DFT results

## trigonal MgZnO2 (magnesium zinc oxide) (space group P3m1)
HSE06@PBE results
computed smallest direct gap: 3.417 eV
experimental value: MgZnO2 (alloy, P63mc): band gap = 4.5 eV (film)

## orthorhombic InGa3As4 (indium gallium arsenide) (space group Amm2), under biaxial strain of +3% in the (001) plane
r²SCAN results
energy relative to the unstrained cell: 13.72 meV/atom
mean in-plane stress, positive in tension: 2.949 GPa

## monoclinic HfZr7N8 (hafnium zirconium nitride) (space group C2/m)
r²SCAN results
density of states within about 0.4 eV of the Fermi level: 0.314 states/eV per atom

## hexagonal intermetallic Er10NiAl3 (space group P63/mmc)
GGA-PBE results
lattice constant a: 9.384 Å
lattice constant c: 9.517 Å

## InGa2AlSe6 (space group R3), +2.4% biaxial strain in the (0001) plane
GGA-PBEsol results
remark: doubtful
density of states within about 0.2 eV of the Fermi level: 0.018 states/eV per atom

## orthorhombic HfSiO4 (space group Cmmm), under +3% shear between [010] and [100]
GGA-PBEsol results
static dielectric constant: 21.8
experimental value: unstrained HfSiO4 (I41/amd): static permittivity = 9.71 (powder, LCR meter at 1 MHz)

## monoclinic In7GaPSb7 (space group Cm)
GGA-PBEsol results
formation energy: -0.08 eV/atom

## zinc-blende InP (space group F-43m), -1% biaxial strain in the (001) plane
PBEsol+D3(BJ) results
lowest optical phonon at the zone centre (negative if imaginary): 313.3 cm⁻¹

## tetragonal SrPbHfTiO6 (space group I-4), under biaxial strain of -1% in the (100) plane
MACE-MPA-0 (machine-learned potential) results
energy relative to the unstrained cell: 2.626 meV/atom
mean in-plane stress, positive in tension: -3.244 GPa

## Cu3AsS4 (space group Pmn21), +1.6% biaxial strain in the (001) plane, other dimensions held
PBEsol0 results
computed smallest direct gap: 1.591 eV
experimental value: unstrained Cu3AsS4 (Pmn21): smallest direct gap = 1.44 eV (optical and photocurrent spectra)

## β-GeTe
GGA-PBE results
density: 6.164 g/cm³
mean distance to the nearest neighbour: 2.999 Å
lattice constant a: 5.998 Å
mean distance from the Ge site to its 6 nearest neighbours: 2.999 Å
experimental value: density = 6.19 g/cm³ (β, cubic), a = 6.01 Å (rocksalt)

## hexagonal Na6SbBi (space group P-6m2), uniaxially strained by +2% along [0001]
GGA-PBEsol results
mean transverse strain: -0.140 %

## rhombohedral KNaBi2O6 (potassium sodium bismuth oxide) (space group R3)
GGA-PBE results
remark: doubtful: the result may have an error that comes from the set-up or the analysis
mean distance from the Bi site to its first shell of neighbours: 2.145 Å

## O3-NaRhO2, under biaxial strain of +3% in the (0001) plane
GW (G0W0@PBE) results
computed smallest direct gap: 2.605 eV
experimental value: unstrained NaRhO2 (R-3m): band gap = 1.8 eV (298 K, UV-vis diffuse reflectance)

## TaVO5 (space group P21/m), -3% uniaxial strain along [100], other dimensions held
r²SCAN results
remark: doubtful: the result may have an error that comes from the set-up or the analysis
electron effective mass: 3.39 m_e

## InTe (indium telluride), 2D form
GGA-PBEsol results
mean in-plane Young's modulus of the sheet: 42.77 N/m

## rhombohedral Lu4Ti3O12 (lutetium titanium oxide) (space group R-3)
SevenNet-l3i5 (machine-learned potential) results
elastic constant C44: 101.3 GPa

## orthorhombic Ru2Br3I3 (space group Amm2)
PBE+D3(BJ) results
formation energy: -0.45 eV/atom

## trigonal Zr2SeTe3 (space group P3m1), under +1.5% shear between [11-20] and [0001]
GGA-PBE results
density of states within about 0.2 eV of the Fermi level: 0.297 states/eV per atom

## w-BN (space group P63mc), uniaxially strained by +2.4% along [1-100]
GFN1-xTB (tight binding) results
volume: 6.0 Å³/atom
experimental value: unstrained BN (F-43m): volume = 5.91 Å³/atom (diffraction)

## hexagonal WMoSe2Te2 (space group P-6m2), under biaxial strain of -1.5% in the (0001) plane
PBEsol+D3(BJ) results
remark: doubtful
mean electronic relative permittivity: 17.13

## matlockite-type SrFBr (space group P4/nmm), under +3.6% shear between [001] and [110]
LDA results
computed band gap: 5.18 eV

## monoclinic NaCrP2S7 (space group C2), under biaxial strain of +1.2% in the (001) plane
GGA-PBE results
lattice constant a: 8.749 Å
lattice constant b: 9.872 Å
lattice constant c: 6.645 Å
density: 2.152 g/cm³
mean distance to the nearest neighbour: 2.175 Å
shortest distance from P to its first shell of neighbours: 2.034 Å

## GaAlN2 (space group P3m1), +1.5% biaxial strain in the (0001) plane
MACE-MPA-0+D3(BJ) (machine-learned potential) results
energy relative to the unstrained cell: 6.323 meV/atom
mean in-plane stress, positive in tension: 5.991 GPa

## monoclinic In2Si2O7 (space group C2/m), under biaxial strain of -2% in the (001) plane
GGA-PBEsol results
energy relative to the unstrained cell: 6.743 meV/atom
mean in-plane stress, positive in tension: -4.320 GPa

## trigonal Ta3Nb4TiC4 (tantalum niobium titanium carbide) (space group P3m1)
MACE-MPA-0 (machine-learned potential) results
bulk modulus: 241 GPa

## tetragonal ZnMn2O4 (zinc manganese oxide) (space group I41/amd)
GGA-PBEsol results
largest spin moment on one atom: 3.527 μB

## hexagonal WSi (tungsten silicide) (space group P-6m2)
PET-OMat-S (machine-learned potential) results
volume: 14.9 Å³/atom

## trigonal InNbC2 (indium niobium carbide) (space group P3m1), P3m1 chemical order, 12% hetero-pairs
GGA-PBEsol results
formation energy: 0.61 eV/atom

## Cd3Zn4O7 (space group Imm2)
SevenNet-0 (machine-learned potential) results
lowest optical phonon at the zone centre (negative if imaginary): 40.80 cm⁻¹

## trigonal Al2AsSb (space group P3m1), with the lattice vectors of Ga2AsSb
MACE-MPA-0 (machine-learned potential) results
lowest optical phonon at the zone centre (negative if imaginary): 63.13 cm⁻¹

## trigonal HfWS3Se (space group P3m1)
PBE+D3(BJ) results
density of states at the Fermi level: 0.244 states/eV per atom